Calculated properties

compound & space group & expt. & functional & cell volume per atom [Å3/atom] \\
\hline
Sc$_4$Al$_4$O$_{11}$ & P1 & - & r2SCAN+rVV10 & 10 \\
BaPuO$_3$ & Pnma & volume 16.84 Å³/atom (diffraction) & r2SCAN & 17 \\
MgNiGe$_2$O$_6$ & R3 & - & r2SCAN+U & 10 \\
La$_3$Nb$_8$O$_{24}$ & C2/m & - & r2SCAN & 14 \\
NaPH$_2$ & C2/c & - & r2SCAN+rVV10 & 15 \\
Al$_2$CS & P-3m1 & - & optB86b-vdW & 16 \\
IrBi3 & Pnma & - & r2SCAN & 29 \\
ZnInGaTeS$_3$ & P2/m & - & r2SCAN+rVV10 & 24 \\
ordered In$_{0.75}$Al$_{0.25}$N & Cm & - & r2SCAN & 14 \\
ScNb$_2$O$_6$ & P4$_2$/mnm & - & r2SCAN & 12 \\
Ce$_2$NiRu$_3$Si$_4$ & P-4m2 & - & r2SCAN & 17 \\
ilmenite-type MgGeO3 & R-3 & volume 9.67 Å³/atom (diffraction) & optB86b-vdW & 10 \\
TlPr3O6 & Cmc21 & - & r2SCAN & 16 \\
ordered Mg$_{0.8}$Hg$_{0.2}$Se & R3m & - & r2SCAN & 27 \\
Mn$_2$Co$_4$GaGe & P4/mmm & - & r2SCAN & 11 \\
Y$_3$Bi$_2$Se & C2/m & - & r2SCAN+rVV10 & 29 \\
AsTe$_3$ & R-3m & - & r2SCAN+rVV10 & 28 \\
Pr$_3$Be$_4$Si$_4$ & Immm & - & r2SCAN & 18 \\
MnNiAl & P6$_3$/mmc & - & r2SCAN & 13 \\
cubic BaMoO$_3$ & - & - & PBEsol & 13 \\
AcPd$_2$Ge$_2$ & C2/c & - & PBEsol & 21 \\
ScAg2In & Fm-3m & volume 18.97 Å³/atom (diffraction) & r2SCAN & 19 \\
MnP-type RhAs & - & volume 15.09 Å³/atom (diffraction) & PBEsol & 15 \\
D022 HfAl$_3$ & I4/mmm & - & r2SCAN & 17 \\
Cs$_2$AgCd & R3m & - & r2SCAN & 56 \\
MnSO4 & Cmcm & volume 12.09 Å³/atom (diffraction) & r2SCAN+U & 12 \\
K8Bi2Te & Immm & - & HSE06 & 42 \\
AcNi$_2$Sn$_2$ & Fddd & - & r2SCAN & 22 \\
Pt$_4$Au$_5$ & I4/mmm & - & r2SCAN & 16 \\
CdTe & - & volume 34.01 Å³/atom (diffraction) & r2SCAN+rVV10 & 35 \\
Rb$_4$V$_2$O$_7$ & C2/m & - & r2SCAN+U & 19 \\
CaTi$_2$SnO$_6$ & Pmm2 & - & HSE06 & 13 \\